Simulation summary

rhombohedral Lu$_2$GaAlO$_6$ (R3, no. 146) / PBEsol+U / calculated smallest direct gap: 4.126 eV
monoclinic BaSr$_2$Sn$_3$O$_6$ (C2, no. 5), biaxial ε$_∥$ = -2.4%, (001) plane / PET-OMat-S (machine-learned potential) / strain energy: 4.774 meV atom⁻¹ / average of the two in-plane principal stresses (tension taken as positive): -1.721 GPa
trigonal Si$_3$C (P3m1, no. 156), under 3 GPa pressure / PBE / average DOS within approximately ±0.4 eV of the Fermi level: 0.257 states/eV per atom
HfSnS2Se2, sheet, -1.5% uniaxial strain in its plane, at right angles to a shortest lattice vector / r²SCAN (remark: doubtful) / work function: 6.18 eV
cubic GeTe (Fm$\bar{3}$m, no. 225) / PBE / mean atomic volume: 27.2 A^3/atom [observed: volume 27.16 Å³/atom (diffraction)]
orthorhombic CsBaI$_3$ (Pnma, no. 62), -0.75% uniaxial strain parallel to [001] / MACE-MPA-0+D3(BJ) (machine-learned potential) / strain energy: 0.079 meV atom⁻¹ / uniaxial normal stress (compression negative): -0.073 GPa
CoRh2O4 (Fd-3m), +2% biaxial strain in the (001) plane / PBEsol (remark: doubtful: the gap is so narrow that the bands may be inverted) / conduction-band effective mass: 0.36 m_0
rhombohedral Ba$_2$LaTaO$_6$ (R$\bar{3}$, no. 148) / HSE06@PBE / calculated smallest direct gap: 5.551 eV